DFT results

Crystal & Symmetry & System & measured & Method & Volume per atom [Å3/atom] \\
\hline
InAl3PSb3 & R3m & -2% uniaxial strain along [11-20] & - & HSE06 hybrid DFT & 28 \\
Ba₃Lu₄O₉ & #146 & - & volume 16.24 Å³/atom (diffraction) & CHGNet 0.3.0+D3(BJ) (machine-learned potential) & 16 \\
Nb₂AuC & #166 & +1.5% biaxial strain in the (10-10) plane & - & r²SCAN-L & 15 \\
cotunnite-type calcium fluoride & - & - & CaF2 (Fm-3m): volume 13.59 Å³/atom (diffraction) & WC & 12 \\
BeZnSe₂ & #115 & - & - & DFT-LDA & 19 \\
wolframite-type scandium tantalate & - & -2% uniaxial strain along [010] & - & vdW-DF-cx & 11 \\
ScMgAlO₄ & #160 & - & - & r2SCAN meta-GGA & 11 \\
Ga₄BAs₅ & #119 & +2% uniaxial strain along [100] & - & r2SCAN meta-GGA & 21 \\
V₉Ti₂Re & #65 & +3% biaxial strain in the (010) plane & - & r2SCAN meta-GGA & 14 \\
PbCdSn₂Se₄ & #10 & +0.8% biaxial strain in the (001) plane & - & PET-OMAD-S (machine-learned potential) & 26 \\
RuCuGaAl & #216 & - & - & HSE03 & 13 \\
Sn5Si2C & P3m1 & at 4 GPa & - & TM & 24 \\
CaPS₃ & #148 & - & - & rVV10 & 24 \\
chalcopyrite cadmium germanium phosphide & #122 & - & volume 22.15 Å³/atom (diffraction) & HSE06 hybrid DFT & 22 \\
TiNbCSi & #25 & - & - & HSE06 hybrid DFT & 14 \\
SbGaPAs & #160 & - & - & DFT (PBEsol) & 27 \\